LiAg2SbSe4 (P-42m, tetragonal) was studied in WC, where its volume per atom equals 33.2 Å³/atom.
C14H8ClNO2 (P212121) (at 1.5 GPa) was studied in r2SCAN+D4, where its volume per atom equals 9.5 Å³/atom. Experiment gives C14H8ClNO2 (P212121) at ambient pressure a volume of 10.99 Å³/atom (294 K, diffraction).
HfMn2Ni9 (P4/mmm, tetragonal) (+1.5% axial strain in the [100] direction) was studied in PET-OMat-S (machine-learned potential), where its volume per atom equals 11.9 Å³/atom.
VTi2Si3C6 (P3m1, trigonal) (-1% axial strain in the [11-20] direction) was studied in DFT (PBEsol), where its volume per atom equals 11.3 Å³/atom.
Ga2Mg5Bi (I4/mmm, tetragonal) (biaxially strained by -0.8% in the (001) plane) was studied in DFT (PBEsol), where its volume per atom equals 21.3 Å³/atom.
Within r2SCAN+D4, In4SiS3 (Cmmm, orthorhombic) is found to have a volume per atom of 21.7 Å³/atom.
CaMgV4O10 (Amm2) was studied in r2SCAN meta-GGA, where its volume per atom equals 13.4 Å³/atom.
Within CHGNet 0.3.0 (machine-learned potential), V5Ge3 (P63/mcm, hexagonal) (biaxially strained by +1.5% in the (0001) plane) is found to have a volume per atom of 14.3 Å³/atom. Experimentally, unstrained V5Ge3 (P63/mcm) has a volume of 14.23 Å³/atom (diffraction).
Within HSE06 hybrid DFT, HfTi2Ga4 (Immm) (at 4 GPa) is found to have a volume per atom of 16.0 Å³/atom.
Within r2SCAN meta-GGA, Sc3RuRh2Ga3 (P-62m, hexagonal) is found to have a volume per atom of 16.5 Å³/atom.
inverse Heusler Ti2FeGa (F-43m, cubic) was studied in DFT (PBEsol), where its volume per atom equals 13.5 Å³/atom.
RhPt5 (P4/mmm, tetragonal) (biaxially strained by +1.5% in the (001) plane) was studied in PET-OMat-S (machine-learned potential), where its volume per atom equals 15.5 Å³/atom.
Within r2SCAN meta-GGA, MnZn2InN (P4/mmm, tetragonal) is found to have a volume per atom of 14.9 Å³/atom.
Within DFT (PBEsol), cubic LaCuO3 is found to have a volume per atom of 11.2 Å³/atom. In the lab, LaCuO3 (P4/mmm) shows a volume of 11.59 Å³/atom (diffraction).
Zr5Te4 (I4/m, tetragonal) (biaxially strained by +0.8% in the (001) plane) was studied in r2SCAN meta-GGA, where its volume per atom equals 25.7 Å³/atom. In experiments on unstrained Zr5Te4 (I4/m), the volume is 24.74 Å³/atom (293 K, diffraction).
Within SevenNet-l3i5 (machine-learned potential), Lu3NiGa2Al3 (P-62m, hexagonal) is found to have a volume per atom of 18.8 Å³/atom.
Sn2C3 (Imm2, orthorhombic) was studied in rev-vdW-DF2, where its volume per atom equals 13.7 Å³/atom.
TiSi (Pm-3m) was studied in HSE12s, where its volume per atom equals 14.7 Å³/atom.
Within vdW-DF2, Ba2Ag4CuGe3 (P-4m2, tetragonal) (biaxially strained by +1.5% in the (001) plane) is found to have a volume per atom of 26.1 Å³/atom.
TiVCSi (P-3m1, trigonal) (-2.4% axial strain in the [0001] direction) was studied in r2SCAN+rVV10, where its volume per atom equals 11.8 Å³/atom.
Zr2VAu (P4/mmm) was studied in r2SCAN meta-GGA, where its volume per atom equals 18.9 Å³/atom.
Within r2SCAN meta-GGA, IrPtNi3Al5 (P4mm, tetragonal) is found to have a volume per atom of 12.6 Å³/atom.
Within SCAN+rVV10, Sc2PdSb3 (P-4m2) is found to have a volume per atom of 22.3 Å³/atom.
GdAu6Si2 (P4/mmm) was studied in r2SCAN meta-GGA, where its volume per atom equals 18.1 Å³/atom.
Within DFT (PBEsol), Gd6Cu2ZnAg3 (I4mm, tetragonal) is found to have a volume per atom of 22.3 Å³/atom.
Within r2SCAN meta-GGA, TaTi3C2Ge2 (Pmm2, orthorhombic) (+1.6% axial strain in the [001] direction) is found to have a volume per atom of 14.4 Å³/atom.
Ni2CoGaO6 (R3, rhombohedral) (biaxially strained by +3% in the (0001) plane) was studied in r2SCAN meta-GGA, where its volume per atom equals 9.3 Å³/atom.
CsIrS2 (R3m, rhombohedral) was studied in r2SCAN+rVV10, where its volume per atom equals 22.2 Å³/atom.
Within r2SCAN meta-GGA, La2PdPtGe2N2 (P-4m2) (+1.6% uniaxial strain along [110]) is found to have a volume per atom of 17.7 Å³/atom.
Within r2SCAN meta-GGA, Sr2LuInTe4 (Imma, orthorhombic) (C2/m site ordering, fraction of unlike pairs = 46%) is found to have a volume per atom of 35.0 Å³/atom.
Within SOGGA, Cu2CdGeS2Te2 (Fmm2, orthorhombic) (+1.5% axial strain in the [001] direction) is found to have a volume per atom of 23.2 Å³/atom.
Ag5Cu3 (I4mm) (-2% uniaxial strain along [100]) was studied in HSE06 hybrid DFT, where its volume per atom equals 15.6 Å³/atom.